Within vdW-DF3-opt2, half-Heusler lithium zinc nitride is found to have a volume of 9.7 Å³/atom. When it is measured, the volume is 9.67 Å³/atom (diffraction). D023 ZrAl3 (I4/mmm) was studied in vdW-DF2, where its formation energy equals -0.47 eV/atom. In the lab, it shows a formation enthalpy of -206.4 kJ/mol (D023 tetragonal (tI16), 298 K, solution calorimetry in liquid Al). scheelite-type calcium molybdate (I4_1/a) was studied in DFT (r2SCAN) (remark: of the electrons alone, at long wavelengths), where its refractive index equals 1.93 and its birefringence equals 0.00282. Measurements on it find a refractive index of 1.974 (powellite, tetragonal, at 589 nm) and a size of the birefringence of 0.011 (powellite, at 589 nm). Within rev-vdW-DF2, Ni3Sn4 (C2/m) is found to have a volume of 18.0 Å³/atom. In experiments on it, the volume is 17.86 Å³/atom (diffraction). Within r²SCAN0, anduoite (ruthenium diarsenide) is found to have a lattice constant a of 5.384 Å, a lattice constant b of 6.161 Å and a lattice constant c of 2.964 Å. Experiment gives it a = 5.41, b = 6.17 Å (on the paper's own axes). K3GdF6 (P2_1/c) was studied in RPBE, where its spin moment of Gd equals 6.80 μB. Within G₀W₀@r²SCAN, thio-LISICON Li4GeS4 (using the r²SCAN-relaxed structure) is found to have a theoretical least direct gap of 4.66 eV. Experimentally, it has a band gap of 4.13 eV (orthorhombic). La3S4 (I-43d) was studied in PBE0, where its lattice constant a equals 8.716 Å. In the lab, La3S4 (I-43d) shows a = 8.724 Å (single crystal, 300 K). scheelite calcium tungstate (using the r²SCAN-relaxed structure) was studied in diffusion Monte Carlo, where its cohesive energy equals 6.36 eV per atom. cubic perovskite barium stannate was studied in MS2, where its lattice constant a equals 4.146 Å. As measured, it has a = 4.108 Å (cubic perovskite). Within OFR2, YbAgGe (P-62m) is found to have a lattice constant a of 7.025 Å and a lattice constant c of 4.213 Å. In the lab, it shows a = 7.05, c = 4.14 Å (hexagonal ZrNiAl-type, 300 K, diffraction). Within revPBE+D3, gadolinium gallium garnet (Ia-3d) is found to have a lattice constant a of 12.431 Å. In the lab, it shows a = 12.383 Å (garnet, single crystal, Czochralski-grown, slightly contaminated during growth). 1T-tin diselenide was studied in r²SCANh, where its lattice constant a equals 3.827 Å and its lattice constant c equals 6.547 Å. Measurements on SnSe2 (P-3m1) find a = 3.83 Å (CdI2-type layered, single crystal, HRTEM). Within G₀W₀@HSE06, CsSnI3 (Pnma) (on the r2SCAN+rVV10 structure) (remark: it relaxed far from the starting structure) is found to have a theoretical least direct gap of 1.62 eV. lithium zinc phosphate (Cc) was studied in hybrid DFT (HSE06), where its static dielectric constant equals 5.5. rock-salt potassium iodide was studied in r²SCAN+D3, where its lattice constant a equals 7.018 Å. As measured, KI (Fm-3m) has a = 7.05 Å (298 K). Within optB86b-vdW, hexagonal lanthanum oxide (P-3m1) is found to have a lattice constant a of 3.926 Å and a lattice constant c of 6.081 Å. In experiments on it, a = 3.93, c = 6.12 Å (powder X-ray diffraction). Within rev-vdW-DF2, rock-salt VN (Fm-3m) is found to have a magnetic moment of 0.00 μB/atom. CsSmCdSe3 (Cmcm) was studied in rVV10, where its lattice constant a equals 4.368 Å, its lattice constant b equals 15.810 Å and its lattice constant c equals 11.362 Å. Experiment gives it a = 4.3, b = 15.779, c = 11.201 Å (153 K, diffraction, on the paper's own axes). Laves phase CsBi2 was studied in DFT (r2SCAN), where its cohesive energy equals 2.15 eV per atom. tetragonal lead titanate was studied in vdW-DF-cx, where its formation energy equals -2.44 eV/atom. Experiment gives it a formation enthalpy of -1145.2 kJ/mol (tetragonal, 298 K). Within hybrid DFT (HSE06), rock-salt rubidium chloride is found to have a theoretical least direct gap of 6.17 eV. As measured, RbCl (Fm-3m) has a band gap of 8.2 eV (NaCl type). LaNi12B6 (Cmc2_1) was studied in r²SCAN0, where its formation energy equals -0.26 eV/atom. Within r²SCANh, iron chromite (Fd-3m) is found to have a theoretical least direct gap of 2.24 eV. As measured, FeCr2O4 (Fddd) has a band gap of 2.5 eV (single crystal, 10 K, optical conductivity onset from reflectivity). Within PBE0, tetragonal TlSe (I4/mcm) is found to have a formation energy of -0.35 eV/atom. In the lab, it shows a formation enthalpy of -14.65 kcal/mol (298 K). Within revTPSS, Ta5Ge3 (I4/mcm) is found to have a volume of 16.2 Å³/atom. Cr23C6 (Fm-3m) was studied in r²SCAN+rVV10, where its volume equals 10.3 Å³/atom. In experiments on it, the volume is 10.41 Å³/atom (diffraction). Within hybrid DFT (HSE06), Nb2AlC MAX phase (P63/mmc) is found to have a volume of 14.4 Å³/atom. rock-salt europium monoxide was studied in LAK, where its magnetic moment equals 3.50 μB/atom. When it is measured, the saturation moment per atom is 3.45 μB. Within BEEF-vdW, NaSb (P2_1/c) is found to have a volume of 30.9 Å³/atom. As measured, it has a volume of 29.80 Å³/atom (diffraction). potassium lead chloride (P2_1/c) was studied in DFT (PBE) (remark: it relaxed far from the starting structure), where its lattice constant a equals 8.955 Å, its lattice constant b equals 8.222 Å, its lattice constant c equals 12.743 Å and its cell angle β equals 90.37 degrees. Within r²SCANh, KOs2O6 (Fd-3m) is found to have a theoretical band gap of 0.00 eV. As measured, it has a band gap of 0 eV (a metal, no gap).